Task: estimate the DFT (r2SCAN) result for scheelite-type lutetium vanadate (I4₁/a, no. 88).
Answer: mean high-frequency relative permittivity 4.844, static refractive index n(0) averaged over directions 2.201 and linear birefringence (e-ray index minus o-ray index) -0.116

Q: What does DFT (r2SCAN) give for cubic BaLa₂O₄ (Fd3̄m, no. 227)?
A: The mean high-frequency relative permittivity is 3.713, the static refractive index n(0) averaged over directions is 1.927 and the linear birefringence (e-ray index minus o-ray index) is 0.000.

Q: What does HLE16 give for trigonal BaCd₂O₃ (P3̄m1, no. 164)?
A: The mean high-frequency relative permittivity is 4.372 and the static refractive index n(0) averaged over directions is 2.091.

Experiment gives GeO2 (P42/mnm) an electronic permittivity of 4.4 (along c). Experiment gives GeO2 (amorphous) a refractive index of 1.607 (at 589 nm).
Q: What does DFT-PBEsol give for alpha-PbO2-type germanium(IV) oxide?
A: The mean high-frequency relative permittivity is 4.590 and the static refractive index n(0) averaged over directions is 2.142.